Computed values

Task: estimate the HISS result for AgCuIn2Se4 in I-4 ([001]–[100] shear strain: +3%).
Answer: theoretical electronic band gap 1.31 eV
Measurements on AgCuIn2Se4 (alloy, I-42d) find a band gap of 1.09 eV (film, 300 K, optical transmission).

Q: What does DFT-HSE06 give for BaZnO2 in Cmcm (at 15 GPa)?
A: The theoretical electronic band gap is 4.28 eV.

Task: estimate the DD-PBE0 result for Al2BP3 in P3m1 ((0001) plane strained biaxially by -1.5%, remaining dimensions unchanged).
Answer: theoretical electronic band gap 1.47 eV

Q: What does DFT-HSE06 give for tetragonal BaO2 in I4/mmm?
A: The theoretical electronic band gap is 3.80 eV.

Q: What does DFT-PBEsol give for ordered In0.8Ga0.2P0.8Sb0.2 in Imm2 (under 1.5 GPa)?
A: The theoretical electronic band gap is 0.15 eV.

Q: What does AM05 give for GaBr2I in P63/mmc?
A: The theoretical electronic band gap is 1.26 eV.

Task: estimate the DFT-HSE06 result for La4Sc in R-3m.
Answer: theoretical electronic band gap 0.00 eV

Q: What does DFT-HSE06 give for La2Rh3Ge in R-3m ((0001) plane strained biaxially by -4.5%, remaining dimensions unchanged)?
A: The theoretical electronic band gap is 0.00 eV.

Q: What does DFT-PBEsol give for Ga4AlN2As3 in R3m (+0.5% biaxial strain in the (0001) plane)?
A: The theoretical electronic band gap is 0.00 eV.

Task: estimate the DFT-HSE06 result for SiO2 in Ibam.
Answer: theoretical electronic band gap 7.62 eV
In the lab, SiO2 (phase not stated) shows a band gap of 9.0 eV (300 K).

Task: estimate the DD-RSH-CAM result for SrSnH6 in Fm-3m.
Answer: theoretical electronic band gap 4.20 eV

Q: What does DFT-HSE06 give for NaLiSe in P4/nmm?
A: The theoretical electronic band gap is 3.46 eV.

Task: estimate the DFT-r2SCAN result for ScZnRhO4 in Imma (+0.75% isotropic strain within the (100) plane).
Answer: theoretical electronic band gap 1.11 eV

Q: What does WC give for LiScNiSi in F-43m ((001) plane strained biaxially by +2.4%, remaining dimensions unchanged)?
A: The theoretical electronic band gap is 0.63 eV.

Q: What does DFT-r2SCAN give for BaPdPbSi2 in I4mm (on the lattice of BaPdGeSi2)?
A: The theoretical electronic band gap is 0.00 eV.

Q: What does DFT-PBEsol give for Ba2RhCu2 in R-3m?
A: The theoretical electronic band gap is 0.00 eV.

Task: estimate the GLLB-SC result for SrC2N2Se2 in C2/c (keeping the CaC2N2Se2 lattice).
Answer: theoretical electronic band gap 5.20 eV

Q: What does r2SCAN+rVV10 give for Ni3In2Sn in P6/mmm?
A: The theoretical electronic band gap is 0.00 eV.

Q: What does HISS give for ordered In0.5Al0.5As0.75Sb0.25 in R3m (+3% axial strain in the [1-100] direction)?
A: The theoretical electronic band gap is 0.51 eV.

Q: What does DFT-HSE06 give for HfTi2Ru in P4/mmm?
A: The theoretical electronic band gap is 0.00 eV.

Q: What does r2SCAN+D3(BJ) give for RbZnBiF6 in P312?
A: The theoretical electronic band gap is 4.89 eV.

Q: What does DFT-HSE06 give for NbO2 in P42/mnm (keeping the TiO2 lattice)?
A: The theoretical electronic band gap is 0.00 eV.
In the lab, unstrained NbO2 (I41/a) shows a band gap of 0.88 eV.

Q: What does DFT-PBEsol give for RhNiIn2 in P4/mmm?
A: The theoretical electronic band gap is 0.00 eV.

Q: What does DFT-HSE06 give for PbGe in Cm (keeping the SnGe lattice)?
A: The theoretical electronic band gap is 0.00 eV.